Q: What does HISS give for neutral cadmium on the mercury site (site 3 of 3) in rhombohedral CdHg3Te4 [R3m] (periodic cell with 32 atoms)?
A: The theoretical largest energy gap near the Fermi level is 0.571 eV and the theoretical energy gap between occupied and unoccupied states is 0.571 eV.

Q: What does r2SCAN+rVV10 give for Al substituting for Ge in YMnGeO5 [P-1] (1 in 4)?
A: The theoretical largest energy gap near the Fermi level is 0.884 eV and the theoretical energy gap between occupied and unoccupied states is 0.884 eV.

Task: estimate the hybrid DFT (HSE06) result for Ba3In2WO9 [P-3m1].
Answer: theoretical largest energy gap near the Fermi level 3.871 eV and theoretical energy gap between occupied and unoccupied states 3.871 eV

Q: What does DD-r2SCANH give for an indium-for-silver substitution in chalcopyrite silver aluminium telluride (1/8 substitution)?
A: The theoretical largest energy gap near the Fermi level is 0.661 eV and the theoretical energy gap between occupied and unoccupied states is 0.604 eV.
As measured, undoped AgAlTe2 (I-42d) has a band gap of 2.27 eV (300 K, room-temperature measurement quoted from Tell et al.).

Task: estimate the r2SCAN0 result for an iron-for-gallium substitution in rhombohedral IGZO (InGaZnO4) [R3m] (1/7 substitution).
Answer: theoretical largest energy gap near the Fermi level 4.075 eV, theoretical energy gap between occupied and unoccupied states 4.075 eV, cell spin magnetic moment 5 μ_B and largest on-site spin moment 4.154 μ_B
As measured, undoped InGaZnO4 (phase not stated) has a band gap of 3.4 eV.

Task: estimate the DFT (r2SCAN) result for a calcium-for-magnesium substitution in zincblende magnesium selenide (1/27 substitution).
Answer: theoretical largest energy gap near the Fermi level 3.312 eV and theoretical energy gap between occupied and unoccupied states 3.312 eV
As measured, undoped MgSe (zinc blende, F-43m) has a band gap of 4.05 eV (300 K).

Task: estimate the vdW-DF2 result for a neutral lithium interstitial in cubic Fr2LiInCl6 [Fm-3m] (periodic cell with 30 atoms).
Answer: theoretical largest energy gap near the Fermi level 2.430 eV and theoretical energy gap between occupied and unoccupied states 0.000 eV

Q: What does hybrid DFT (HSE06) give for a copper-for-zinc substitution in orthorhombic Mg2ZnS2Se [Cmc2_1] (1/8 substitution)?
A: The theoretical largest energy gap near the Fermi level is 2.278 eV, the theoretical energy gap between occupied and unoccupied states is 1.389 eV, the cell spin magnetic moment is 1 μ_B and the largest on-site spin moment is 0.517 μ_B.